ordered Ti$_{4}$Sn$_{0.5}$Ge$_{0.5}$N$_{2}$O [Imm2], -1.2% biaxial strain parallel to (001) / HSE06 hybrid DFT / calculated energy band gap: 0.0 eV
lanthanum nickel oxide La$_{2}$NiO$_{4}$ [Cmce], under an applied pressure of 10 GPa / N12 / calculated energy band gap: 0.0 eV [lab value: La2NiO4 (Cmce) at ambient pressure: band gap = 4.0 eV (charge-transfer gap from optical and X-ray absorption spectra)]
RuCs2Cl5Br [I4mm, No. 107], +0.75% [100] uniaxial strain / r2SCAN meta-GGA / calculated energy band gap: 0.0 eV
Ta2VO6 [P42/mnm] / HISS (remark: not the ground state) / calculated energy band gap: 2.4 eV
Sn3Mg2Se2Te3 [Immm] / OFR2 / calculated energy band gap: 0.4 eV
L10 TiIr, +1.6% uniaxial strain parallel to [110] / HSE06 hybrid DFT / calculated energy band gap: 0.0 eV [lab value: unstrained TiIr (phase not stated): band gap = 0 eV (a metal, no gap)]
MgHgSe2 [P1] / r2SCAN meta-GGA / calculated energy band gap: 1.0 eV
tin phosphide Sn$_{3}$P$_{4}$ [P$\bar{4}$3m] / vdW-DF3-opt2 / calculated energy band gap: 0.7 eV
lithium mercury thallium telluride LiHg$_{2}$TlTe$_{4}$ [C2] / GGA-PBEsol (remark: doubtful: the gap is so narrow that the bands may be crossed or inverted) / calculated energy band gap: 0.0 eV
CuGeO$_{3}$ [P2$_{1}$/c], +1.5% biaxial strain parallel to (001) / BEEF-vdW / calculated energy band gap: 0.0 eV [lab value: unstrained CuGeO3 (Pmma): optical gap = 3.5 eV (roughly, at an unstated temperature, from the absorption edge)]
Hg3Zn3S4Se2 [P3m1], +1.5% uniaxial strain along [11-20] / B3PW91 / calculated energy band gap: 1.0 eV
C$_{48}$H$_{20}$Cl$_{4}$ [P$\bar{1}$] / HSE06+D3(BJ) / calculated energy band gap: 2.7 eV
rock-salt TiC [Fm$\bar{3}$m] / HSE06 hybrid DFT / calculated energy band gap: 0.0 eV
ordered AgInSe$_{1.25}$S$_{0.75}$ [P1] / GW (G0W0 from r2SCAN) / calculated energy band gap: 1.0 eV
ordered Cs$_{0.5}$K$_{0.5}$InF$_{3}$ [R3], +2.4% biaxial strain parallel to (10$\bar{1}$0) / RS-DDH / calculated energy band gap: 5.6 eV
Bi$_{2}$O$_{2}$Te [I4/mmm], +1% uniaxial strain parallel to [110] / r2SCAN meta-GGA (remark: doubtful: the gap is so narrow that the bands may be crossed or inverted) / calculated energy band gap: 0.1 eV
niobium aluminum carbide Nb$_{4}$AlC$_{2}$ [R$\bar{3}$m] / GGA-PBEsol / calculated energy band gap: 0.0 eV
Hf-Sc-Ir compound HfScIr$_{2}$ [Fm$\bar{3}$m] / GGA-PBEsol / calculated energy band gap: 0.0 eV
C$_{30}$H$_{10}$F$_{6}$N$_{2}$O$_{4}$S$_{2}$ [P2$_{1}$/c], under an applied pressure of 2 GPa / TASK / calculated energy band gap: 0.9 eV
Sc-Co-Pd compound Sc$_{5}$Co$_{4}$Pd [P4/mmm], -1% biaxial strain parallel to (001) / GGA-PBEsol / calculated energy band gap: 0.0 eV
ordered Ge$_{0.125}$Si$_{0.875}$ [Cm], (010) plane strained biaxially by +1.6%, remaining dimensions unchanged / GLLB-SC / calculated energy band gap: 0.9 eV
hafnium palladium oxide HfPd$_{2}$O$_{6}$ [P$\bar{3}$1m] / MS2 / calculated energy band gap: 1.7 eV
MgPb$_{3}$S$_{2}$SeTe [I4mm], +0.8% uniaxial strain parallel to [110] / r2SCAN0 / calculated energy band gap: 2.1 eV
C$_{18}$H$_{10}$S$_{4}$ [P$\bar{1}$] / evGW0@r2SCAN / calculated energy band gap: 2.3 eV
BeMgHgSe3 [Cm] / HSE06 hybrid DFT / calculated energy band gap: 2.1 eV
In$_{4}$NAs$_{2}$Sb [R3m], -2% uniaxial strain parallel to [0001] / HSE06 hybrid DFT / calculated energy band gap: 0.0 eV
Pt-Al-In compound PtAlIn [P4/nmm], +0.75% uniaxial strain parallel to [100] / SCAN / calculated energy band gap: 0.0 eV
AgCuHgGeSe$_{4}$ [Ama2] / HSE06 hybrid DFT / calculated energy band gap: 0.0 eV
silver indium antimonide AgIn$_{6}$Sb [P4/mmm] / HSE06 hybrid DFT / calculated energy band gap: 0.0 eV
antiperovskite Ti$_{3}$AlN, -3% biaxial strain parallel to (111) / HSE06 hybrid DFT / calculated energy band gap: 0.0 eV
Y2AsSb [P3m1], at 6 GPa / GGA-PBEsol / calculated energy band gap: 0.0 eV
bismuth indium oxide BiInO$_{3}$ [P2/m] / HSE06 hybrid DFT / calculated energy band gap: 2.5 eV